Calculated properties

A15 trimolybdenum silicide by RPA@PBEsol//rev-vdW-DF2 (remark: not checked against measurements) => ΔHf -0.3 eV/atom [experimental value: formation enthalpy = -122 kJ/mol (molten-electrolyte EMF)]
thermal ALD of Ru on Ru(0001) using RuO₄ and HCOOH, doses: 10 Pa for 2 s then 100 Pa for 10 s, with 5 s purges by a mean-field microkinetic model on optB88-vdW//rev-vdW-DF2 (worse than guessing on published processes) (remark: this model missed its lab check; self-limited growth) => net Ru growth per cycle at 200 °C 3.6 atoms/nm², net Ru growth per cycle at 300 °C 3.4 atoms/nm², net Ru growth per cycle at 400 °C 3.0 atoms/nm²